First-principles data

Crystal	Space group	System	Functional	Remark	Result	observed
monoclinic nickel tungstate	-	spins up-down-up-down	HSE06	-	maximum spin magnetic moment on a single atom 1.696 μ_B; energy measured from the state obtained with initially parallel spins -1.717 meV per Ni atom	NiWO4 (P2/c): ordered moment 2.25 μB (for Ni, by neutron diffraction, on a single crystal)
trigonal Mn5 S6	No. 163	-	HSE06	not the ground state	maximum spin magnetic moment on a single atom 4.451 μ_B	-
monoclinic Cl4 Mn1 Sr1	No. 10	on the lattice of CaMnCl4	r²SCAN	-	maximum spin magnetic moment on a single atom 4.525 μ_B	-
layered LiCrO2	R-3m	spins alternating (10-11) planes	PBEsol+U	-	maximum spin magnetic moment on a single atom 2.932 μ_B	LiCrO2 (R-3m): ordered moment 2.68 μB (for Cr, give or take 0.13)